SevenNet-0 (machine-learned potential) predicts that Cs2AuCuO2 (C2/m) (remark: without LO-TO splitting) has a highest zone-center phonon frequency of 589 cm⁻¹. PET-MAD-S 1.6 (machine-learned potential) gives monoclinic Hf₂S₇SeTi₂ (Cm, #8) (remark: without LO-TO splitting) a highest zone-center phonon frequency of 362 cm⁻¹. MACE-MPA-0 (machine-learned potential) gives rhombohedral AsCd₂I (R3̄m, #166) (remark: without LO-TO splitting) a highest zone-center phonon frequency of 113 cm⁻¹. DFT-PBEsol predicts that rhombohedral Fe₃RuSi₄ (R3, #146) (remark: without LO-TO splitting) has a highest zone-center phonon frequency of 476 cm⁻¹. DFT (LDA) predicts that orthorhombic SeSn (Pnma, #62) (remark: without LO-TO splitting) has a highest zone-center phonon frequency of 183 cm⁻¹. PET-OMAD-S (machine-learned potential) predicts that trigonal ordered Ge₀.₇₅Si₀.₂₅ (P3̄m1, #164) (remark: without LO-TO splitting) has a highest zone-center phonon frequency of 386 cm⁻¹. SevenNet-0 (machine-learned potential) gives tetragonal CuInN₂Rb (P4̄m2, #115) (remark: without LO-TO splitting) a highest zone-center phonon frequency of 464 cm⁻¹. PET-MAD-S 1.6+D3(BJ) (machine-learned potential) predicts that hexagonal B₂NP (P6̄m2, #187) (at 3 GPa) (remark: without LO-TO splitting) has a highest zone-center phonon frequency of 1406 cm⁻¹. EAM (force field) gives FeCo8Ni (P3m1) (remark: without LO-TO splitting) a highest zone-center phonon frequency of 317 cm⁻¹. PET-OMAD-S (machine-learned potential) predicts that cubic perovskite NbO₃Sr (Pm3̄m, #221) (remark: without LO-TO splitting) has a highest zone-center phonon frequency of 612 cm⁻¹. PET-OMAD-S+D3(BJ) (machine-learned potential) predicts that MgCd2ZnTe4 (I-4) (remark: without LO-TO splitting) has a highest zone-center phonon frequency of 271 cm⁻¹. Experimentally, NSc (Fm-3m) has a highest zone-centre phonon of 340.7 cm⁻¹ (film, spectroscopic ellipsometry). DFT-r2SCAN gives rock-salt NSc (Fm3̄m, #225) (remark: without LO-TO splitting) a highest zone-center phonon frequency of 306 cm⁻¹. PET-OMat-S (machine-learned potential) predicts that orthorhombic CdMgO₄Zn₂ (Amm2, #38) (-1.6% uniaxial strain along [010]) (remark: without LO-TO splitting) has a highest zone-center phonon frequency of 555 cm⁻¹. MACE-MPA-0 (machine-learned potential) predicts that rhombohedral CoNiO₆Ti₂ (R3, #146) (remark: without LO-TO splitting) has a highest zone-center phonon frequency of 673 cm⁻¹. PET-OMAD-S (machine-learned potential) gives trigonal CdSSe₂Sn₂ (P3m1, #156) (remark: without LO-TO splitting) a highest zone-center phonon frequency of 197 cm⁻¹. PET-OMat-S (machine-learned potential) predicts that tetragonal BaBi₂Pd₂ (P4/mmm, #123) (remark: without LO-TO splitting) has a highest zone-center phonon frequency of 153 cm⁻¹. DFT-PBEsol predicts that cubic Laves phase Au₂Pb (-0.8% biaxial strain in the (001) plane) (remark: doubtful: the k-mesh, or the interpolation on it, may be too coarse; without LO-TO splitting) has a highest zone-center phonon frequency of 190 cm⁻¹. DFT-PBEsol predicts that orthorhombic Al₂Ni (Immm, #71) (-1.6% biaxial strain in the (001) plane) (remark: without LO-TO splitting) has a highest zone-center phonon frequency of 455 cm⁻¹. DFT-PBE predicts that trigonal AlAs₂In₂Sb (P3m1, #156) (remark: without LO-TO splitting) has a highest zone-center phonon frequency of 328 cm⁻¹. PBE+D3(BJ) gives rhombohedral MoSTe (R3m, #160) (remark: without LO-TO splitting) a highest zone-center phonon frequency of 411 cm⁻¹. DFT-PBEsol gives ScInN2 (R-3m) (-1.6% biaxial strain in the (0001) plane) (remark: without LO-TO splitting) a highest zone-center phonon frequency of 600 cm⁻¹. DFT-PBEsol gives hexagonal NZr (P6₃/mmc, #194) (remark: without LO-TO splitting) a highest zone-center phonon frequency of 645 cm⁻¹. PET-OMAD-S (machine-learned potential) predicts that monoclinic Mo₄Ta₃ (C2/m, #12) (remark: without LO-TO splitting) has a highest zone-center phonon frequency of 263 cm⁻¹. PET-OMat-S (machine-learned potential) gives hexagonal GeSi₂Ti₃V₃ (P6̄2m, #189) (remark: without LO-TO splitting) a highest zone-center phonon frequency of 384 cm⁻¹. As measured, unstrained Sb2SeTe2 (rhombohedral tetradymite-type, R-3m) has a highest zone-centre phonon of 168 cm⁻¹ (300 K, polarised micro-Raman). PBE+D3(BJ) predicts that tetradymite-type Sb2SeTe2 (R-3m) (+2.25% biaxial strain in the (0001) plane, other dimensions held) (remark: without LO-TO splitting) has a highest zone-center phonon frequency of 172 cm⁻¹. When HgTe (zinc blende, F-43m) is measured, the highest zone-centre phonon is 116 cm⁻¹ (film, 1.5 K, resonant Raman scattering). vdW-DF-cx gives HgTe (F-43m) (remark: without LO-TO splitting) a highest zone-center phonon frequency of 108 cm⁻¹. PET-OMat-S (machine-learned potential) predicts that monoclinic In₆N₅P (Cm, #8) (remark: without LO-TO splitting) has a highest zone-center phonon frequency of 540 cm⁻¹. MACE-MPA-0 (machine-learned potential) predicts that rock-salt HfC (Fm-3m) (-2% uniaxial strain along [001]) (remark: without LO-TO splitting) has a highest zone-center phonon frequency of 445 cm⁻¹. DFT-r2SCAN predicts that rhombohedral ordered HgSe₀.₅Te₀.₅ (R3m, #160) (remark: without LO-TO splitting) has a highest zone-center phonon frequency of 158 cm⁻¹. DFT-PBE gives orthorhombic O₄SiTi (Cmmm, #65) (+2% biaxial strain in the (001) plane, other dimensions held) (remark: without LO-TO splitting) a highest zone-center phonon frequency of 782 cm⁻¹. DFT-PBE predicts that tetragonal ordered PbS₀.₂₅Se₀.₇₅ (P4/mmm, #123) (-4.5% uniaxial strain along [001]) (remark: without LO-TO splitting) has a highest zone-center phonon frequency of 212 cm⁻¹. SCAN predicts that BaAlSiH (P3m1) (-2.4% biaxial strain in the (0001) plane) (remark: without LO-TO splitting) has a highest zone-center phonon frequency of 1287 cm⁻¹.